First-principles data

FeCoSn2 (P2/m)
functional: DFT (r2SCAN)
magnetic moment per atom: 0.00 μ_B/atom

CaIn$_{2}$O$_{4}$ (Fd-3m, #227), (3 1 1) surface
functional: DFT (r2SCAN)
surface energy per unit area: 1.32 J m-2

AgBa$_{2}$GaO$_{4}$ (P4/mmm, #123)
functional: DFT (r2SCAN)
heat of formation: -2.14 eV atom⁻¹

SmNiO3 (R-3)
functional: r2SCAN+U
remark: 4f moments left out
magnetic moment per atom: 0.20 μ_B/atom

hexagonal Si$_{2}$W (P6$_{2}$22, #180)
functional: DFT (r2SCAN)
volume: 13.3 Å3/atom
experiment: Si2W (I4/mmm): volume 13.48 Å³/atom (diffraction)

As$_{6}$O$_{25}$Si$_{5}$ (R-3, #148)
functional: DFT (LDA)
heat of formation: -2.09 eV atom⁻¹

O$_{6}$Pd$_{3}$Te (Ia-3, #206)
functional: DFT (r2SCAN)
volumetric mass density: 7.28 g/cm^3
formation energy with respect to competing phases: 179 meV per atom
cohesion energy: 3.71 eV atom⁻¹

AsSc$_{3}$Se (P4/nmm, #129)
functional: DFT (r2SCAN)
volume: 20.1 Å3/atom